First-principles data

Crystal, Symmetry, System, Functional, Remark, Calculated min. direct gap [eV], experiment
greenockite (CdS), -, -, r2SCAN+D3(BJ), -, 1.649, band gap = 2.58 eV (at 1.3 K)
ordered W0.25Mo0.75Te2, P-6m2, "uniaxial strain ∥ [0001]: +3%, transverse dimensions constant", HSE06@PBE, -, 1.496, -
Al2NP, R3m, uniaxial [1-100] strain of +0.5%, HSE06, -, 0.286, -
GeSi3O8, C2, -0.5% biaxial strain in the (001) plane, HSE06@PBE, -, 6.592, -
In2AlP3, I-4m2, -, SCAN, -, 1.752, -
Ag2InScO4, P-3m1, (0001)-plane biaxial strain: +2%, HSEsol, -, 3.050, -
BaCaTi2O6, P4mm, -, MS2, -, 2.812, -
In2AlAs3, I-4m2, -, HSE06@PBE, -, 0.935, -
RbLaAsCl, R3m, -, PBE0@PBE, -, 3.344, -
WZ InP, -, -, HSE03, -, 1.271, "InP (P63mc): band gap = 1.42 eV (nanostructure, 300 K, photoluminescence)"
SrTiO3, R3m, -, GW (G0W0 from PBE), -, 3.731, "SrTiO3 (cubic perovskite, Pm-3m): smallest direct gap = 3.75 eV (Γ-Γ)"
LaHfNO2, Pmma, under an applied pressure of 12 GPa, PBE0@PBE, -, 3.203, LaHfNO2 (Pnma) at ambient pressure: band gap = 3.35 eV
AsSbS3, -, sheet, PW91, -, 1.157, -
rock-salt SnTe, Fm-3m, at 0.5 GPa, PBE0, "doubtful: the run may have ended in a false, metastable or unconverged electronic or spin state", 0.555, "SnTe (NaCl type, Fm-3m) at ambient pressure: band gap = 0.3 eV"
α-quartz SiO2, P3221, -, PBE, -, 6.128, "SiO2 (P42/mnm): optical gap = 8.75 eV (single crystal, 290 K, optical absorption threshold)"
artroeite (H2PbAlO2F3), -, -, HSE06@PBE, -, 6.031, -
ordered Ge0.5Sn0.5Se2, -, "sheet, biaxial strain ε∥ = +0.8%", LDA, -, 0.351, -
In2O3, Pbcn, -, HSE06@PBE, -, 2.405, "In2O3 (bixbyite, Ia-3): optical gap = 3.71 eV"
Y2GeSiO7, Cm, -, HSE03, -, 5.852, -
2H-PbI2, -, "+3% (0001) biaxial strain, out-of-plane dimension fixed", PBE0, -, 3.596, unstrained PbI2 (P-3m1): band gap = 2.4 eV
SrAl2ZrO6, R32, -, GW (G0W0 from PBE), -, 5.321, -
Cd5ZnS3Se3, P3m1, +1% biaxial strain in the (0001) plane, HSE06@PBE, -, 1.517, -
HfZr2TiO8, P-42m, -, r2SCAN0, -, 6.225, -
MoSSe, P-6m2, "-2.25% (0001) biaxial strain, out-of-plane dimension fixed", HSE06, -, 1.740, -